Calculated properties

Co2RuFeY4 (space group Pm), +0.75% biaxial strain in the (010) plane; PBEsol; total magnetic moment per atom 0.3 μB per atom
langasite-type Sr3Fe3Si2NbO14, spins parallel; OFR2; total magnetic moment per atom 0.7 μB per atom
PtNi (space group P2/m), +3% uniaxial strain along [001], other dimensions held; HSE06; total magnetic moment per atom 0.7 μB per atom [experimental value: unstrained Ni0.5Pt0.5 (alloy, Fm-3m): saturation moment per atom = 0.22 μB (average moment per atom)]
Ni4PtFe2 (space group Imm2); HISS; total magnetic moment per atom 1.4 μB per atom